DFT results

When Al5PAs2Sb2 in I-4m2 is calculated with HSEsol, the theoretical band gap is 1.44 eV.
When FeGaAl in I4mm is calculated with PBE0, the theoretical band gap is 1.78 eV.
We ran HSE on CsKIn2O2 in Cm and found that its theoretical band gap is 1.27 eV.
We ran evGW0@PBEsol on Ba3As2Sb in P-62m and found that its theoretical band gap is 0.91 eV.
We ran optB88-vdW on Cu3W13 in Amm2 and found that its theoretical band gap is 0.00 eV.
We ran GGA-PBEsol on PbAs2O6 in P-31m and found that its theoretical band gap is 2.19 eV.
We ran LDA on Zn2Pb2SnSe5 in I4/mmm (pressure: 4 GPa) and found that its theoretical band gap is 0.00 eV.
When MgHg3Se4 in Pc is calculated with ωB97X, the theoretical band gap is 4.62 eV.
We ran HSE12s on scandium sesquiselenide (Sc2Se3) in Fddd (+3% [001] uniaxial strain, lateral dimensions fixed) and found that its theoretical band gap is 1.58 eV. When unstrained Sc2Se3 (Fddd) is measured, the band gap is 2.13 eV.
We ran HSE12s on Ru2PdNiSiGe3 in Pm and found that its theoretical band gap is 0.00 eV.
When Ni3Cu3Ga2 in Pmmm is calculated with vdW-DF3-opt2, the theoretical band gap is 0.00 eV.
We ran GGA-PBEsol on TaCoRu in P63/mmc and found that its theoretical band gap is 0.00 eV.
We ran B1WC on CaHF in P4/nmm and found that its theoretical band gap is 3.65 eV.
We ran vdW-DF2 on NbSi3C2Ge2 in P-4m2 and found that its theoretical band gap is 0.00 eV.
When SbS2 in Pa-3 is calculated with rev-vdW-DF2, the theoretical band gap is 0.00 eV.
When alpha-CF4 in C2/c is calculated with r2SCAN+D3(BJ), the theoretical band gap is 10.47 eV.
We ran optB88-vdW on Ag2SiSeTe2 in Cmc21 ((100) in-plane biaxial strain of +1.6%) (remark: doubtful: the gap is so narrow that the bands may be crossed or inverted) and found that its theoretical band gap is 0.11 eV.
When chalcopyrite zinc germanium diphosphide (-1.5% (110) biaxial strain, out-of-plane dimension fixed) is calculated with r²SCAN, the theoretical band gap is 1.38 eV. When unstrained ZnGeP2 (I-42d) is measured, the band gap is 2.2 eV.
We ran HSE on rhombohedral Lu6MoO12 (uniaxial strain ε = -3% along [0001]) and found that its theoretical band gap is 3.32 eV.
We ran r²SCAN on HfAu2 in I4/mmm and found that its theoretical band gap is 0.00 eV.
We ran GW (G0W0@r2SCAN) on In3PAs2 in Pm (ordered Pm structure with 50% unlike-atom pairs) (remark: doubtful: the k-mesh, or the interpolation on it, may be too coarse) and found that its theoretical band gap is 0.59 eV. Experiment gives In3PAs2 (alloy, F-43m) a band gap of 0.7 eV (0 K, transmission edge and photoluminescence).
We ran TASK on Ag2CrO2 in P-3m1 (spins parallel) and found that its theoretical band gap is 0.00 eV.
When Cu3FeSe2S2 in Cmm2 is calculated with HSE, the theoretical band gap is 0.00 eV.
When In2TeSe in Fmmm is calculated with HSE, the theoretical band gap is 0.37 eV.
When Co2Ga3 in P-3m1 (+2% uniaxial strain along [0001]) is calculated with rev-vdW-DF2, the theoretical band gap is 0.00 eV.
We ran PBEsol+D3 on C32H16O6 in P21/c (pressure: 3 GPa) and found that its theoretical band gap is 0.72 eV.
We ran rSCAN on CaGeCl4 in C2/m and found that its theoretical band gap is 3.21 eV.
We ran HSE on CdGaSbS in R3m and found that its theoretical band gap is 0.89 eV.
When Hf2RuPdP2 in Fdd2 is calculated with r2SCANh, the theoretical band gap is 1.56 eV.
We ran r²SCAN on KBaHgSb in P42/mmc and found that its theoretical band gap is 0.81 eV.
When Zr3TiS8 in R-3m is calculated with r2SCAN+D3(BJ), the theoretical band gap is 0.75 eV.
When WNi4Al in F-43m (in the unit cell of WMn4Al) is calculated with r²SCAN, the theoretical band gap is 0.00 eV.